DFT results

[GGA-PBEsol] tetragonal Rb3BrI2 (P4/mmm): CBM effective mass = 0.29 m_0
[PET-MAD-S 1.6 (machine-learned potential)] Cu3PSb (P-6m2): average volume per atom = 19 Å^3/atom
[GGA-PBE] tetragonal CuGaS2 (I-42d), lattice fixed to that of CuInS2: mean nearest-neighbour distance = 2.417 Å, average distance from the Ga site to its 4 nearest neighbors = 2.413 Å
[PET-OMAD-S (machine-learned potential)] orthorhombic Au3Ga3Bi2 (Pmm2): average volume per atom = 23 Å^3/atom
[GGA-PBEsol] trigonal AlBP2 (P3m1) (remark: without LO-TO splitting): highest phonon wavenumber at q = 0 (without LO–TO splitting) = 728 cm^-1
[GGA-PBEsol] wurtzite MgTe: Hill shear modulus = 11.14 GPa, Young's modulus (Voigt–Reuss–Hill average) = 30.32 GPa, elastic stiffness coefficient c11 = 52.40 GPa, elastic stiffness coefficient c12 = 30.70 GPa, elastic stiffness coefficient c13 = 26.35 GPa
[GW (G0W0 from LDA)] rocksalt NaBr: calculated band-gap energy = 6.5 eV [experiment: band gap 7.1 eV]
[SevenNet-l3i5 (machine-learned potential)] cubic MnRu2Si (Fm-3m), lattice fixed to that of MnCo2Si (remark: without LO-TO splitting): highest phonon wavenumber at q = 0 (without LO–TO splitting) = 312 cm^-1